First-principles data

According to PBE+U, GdSrSi$_4$N$_7$ (space group P6$_3$mc) has a maximum atom-resolved spin moment of 6.840 μ_B.
At the PBE level, B2 FeCo shows a net magnetization of 2.30 μ_B/atom. In the lab, it shows a saturation moment per atom of 2.5 μB (0 K).
According to PBE, GaSc$_2$N$_3$ (space group C2/m) (uniaxial strain ∥ [100]: -3%) has an a-axis length of 15.70 Å, a b lattice parameter of 3.145 Å, a length of lattice vector c of 5.504 Å, a mass density of 5.156 g cm⁻³, an average distance from each atom to its closest neighbor of 2.162 Å and a min. Ga–1NN distance of 2.112 Å.
According to PET-MAD-S 1.6+D3(BJ) (machine-learned potential), pyrochlore Ti$_2$La$_2$O$_7$ (+3% (110) biaxial strain) has a V/N of 13.2 Å³/atom. When unstrained Ti2La2O7 (P21) is measured, the volume is 12.65 Å³/atom (diffraction).
According to MACE-MPA-0 (machine-learned potential), Pb$_4$MgSSe$_4$ (space group I4mm) (+1.6% (110) biaxial strain) has an E$_{strain}$ of 3.931 meV per atom and a direction-averaged in-plane stress σ$_{ip}$ (positive for tension) of 1.293 GPa.
At the PBE level, MoVTaSi$_6$ (space group P2) (under 3 GPa) shows an a-axis length of 4.645 Å, a b lattice parameter of 6.461 Å, a length of lattice vector c of 4.655 Å, a mass density of 6.779 g cm⁻³, an average distance from each atom to its closest neighbor of 2.508 Å and a min. V–1NN distance of 2.505 Å.
According to PBEsol, As2Sb2SeSTe4 (space group #44) has a mass density of 6.427 g cm⁻³, an average distance from each atom to its closest neighbor of 2.882 Å, an a-axis length of 4.144 Å, a b lattice parameter of 6.000 Å, a length of lattice vector c of 21.09 Å and a mean bond length between the As site and its 6 nearest neighbours of 2.951 Å.
At the PBEsol level, Co2NiCu2 (space group P3m1) (+1.5% uniaxial strain along [0001]) shows a ⟨ε$_⊥$⟩ of -0.322 %.